Computed values

At the HSE06 level, SnSi6C (Pm) (ε_biax = -1.5% in the (100) plane) shows an atomic volume of 18.0 A^3/atom.
According to MACE-MPA-0 (machine-learned potential), MgCdZnSe3 (P1) has an atomic volume of 26.9 A^3/atom.
At the SevenNet-l3i5 (machine-learned potential) level, BeMg3S4 (Cm) shows a ΔE_f of -1.28 eV atom⁻¹.
According to GGA-PBEsol, CdTe (cadmium telluride) (R3m) has an atomic volume of 34.2 A^3/atom. Experimentally, CdTe (F-43m) has a volume of 34.01 Å³/atom (diffraction).
At the r²SCAN level, HfZrC (Pmn21) shows a ΔE_f of -0.73 eV atom⁻¹.
At the BEEF-vdW level, Cd2SnSiAs4 (I-42m) (under uniaxial strain of +1.2% in the [100] direction) shows a density of states N(E) averaged over approximately E_F ± 0.2 eV of 0.154 states/eV per atom, a strain energy E_s of 0.426 meV per atom and an applied uniaxial stress (σ > 0 for tension) of 0.462 GPa.
At the vdW-DF-cx level, Ti5MoCo4 (P4/mmm) (+1.5% biaxial strain in the (110) plane, other dimensions held) shows a calculated bandgap of 0.00 eV.
According to r²SCAN, NbVC (Cmmm) has a ΔE_f of -0.54 eV atom⁻¹.
At the HSE06 level, Mg2RuInGa2 (C2/m) shows a density of states N(E) averaged over approximately E_F ± 0.4 eV of 0.329 states/eV per atom, a Hill-averaged shear modulus G_H of 52.20 GPa, a Young's modulus (Voigt–Reuss–Hill average) of 131.3 GPa, a maximum zone-centre vibrational frequency of the computational cell of 293.8 1/cm, a Poisson's ratio (Hill) of 0.258 and a polycrystalline longitudinal sound velocity of 5.080 km s⁻¹.
According to r2SCAN+rVV10, SnGeO2 (P4/nmm) (+2% uniaxial strain along [100]) has a cell parameter along the c axis of 9.104 angstrom, a ρ of 6.020 g cm⁻³, a ⟨d_NN⟩ of 2.122 angstrom, a d_min(Sn–first shell) of 2.180 angstrom, a largest Sn–ligand distance in the first coordination shell of 2.199 angstrom and an average strain perpendicular to the loading direction of -0.897 %.
At the HSE06 level, ordered PbSi0.5Ge1.5 (Cm) (with the lattice vectors of Sn2SiGe3) shows a calculated bandgap of 0.00 eV.
According to r²SCAN, V2Ir3Sn (P4/mmm) has a frequency of the lowest Γ-point optical mode (negative values denote imaginary frequencies) of 43.15 1/cm.
According to GGA-PBEsol, Al2BNP2 (Cm) has a ρ of 2.815 g cm⁻³, a ⟨d_NN⟩ of 1.843 angstrom, an a-axis length of 11.19 angstrom, a b-axis length of 3.356 angstrom, a cell parameter along the c axis of 4.861 angstrom and a β angle of the conventional unit cell of 114.6 °.
At the GGA-PBEsol level, cubic antiperovskite Ca3GeO (Pm-3m) (under uniaxial strain of +1.5% in the [001] direction) shows an atomic volume of 20.5 A^3/atom. In the lab, unstrained Ca3GeO (Pm-3m) shows a volume of 21.14 Å³/atom (diffraction).
According to r²SCAN, Hf3NbAl2C2 (P3m1) has an electrical resistivity at 300 K of 26.2 μΩ-cm.
According to HISS+SOC, cubic tin telluride (under uniaxial strain of +2% in the [110] direction) has a strain energy E_s of -0.892 meV per atom and an applied uniaxial stress (σ > 0 for tension) of 0.726 GPa.
At the GGA-PBEsol level, GaAlAsSb (P3m1) shows a bulk modulus B of 60 GPa.
At the HSE06 level, ScPdCu2Ni2 (Imm2) shows a calculated bandgap of 0.00 eV.
According to optB88-vdW, Nb (niobium) (Fddd) has a frequency of the lowest Γ-point optical mode (negative values denote imaginary frequencies) of 24.29 1/cm.
According to GGA-PBEsol, Ra2YMoO6 (Fm-3m) (ε_biax = +1.5% in the (001) plane) (remark: without LO-TO splitting) has a highest phonon wavenumber at q = 0 (without LO–TO splitting) of 733 1/cm.
According to GFN1-xTB (tight binding), Ti3NbC2N2 (Cmmm) (remark: without LO-TO splitting) has a highest phonon wavenumber at q = 0 (without LO–TO splitting) of 646 1/cm.
At the r2SCAN+rVV10 level, InGeS (R-3m) shows a hole effective mass (harmonic mean over directions) of 0.180 m₀.
At the BLYP level, Ni2CuIn (P4/mmm) shows a calculated bandgap of 0.00 eV.
At the LDA level, MgZnCuInS4 (I-4) (+2.25% shear strain between [001] and [110]) shows a strain energy E_s of 1.309 meV per atom and a shear stress τ of 0.909 GPa.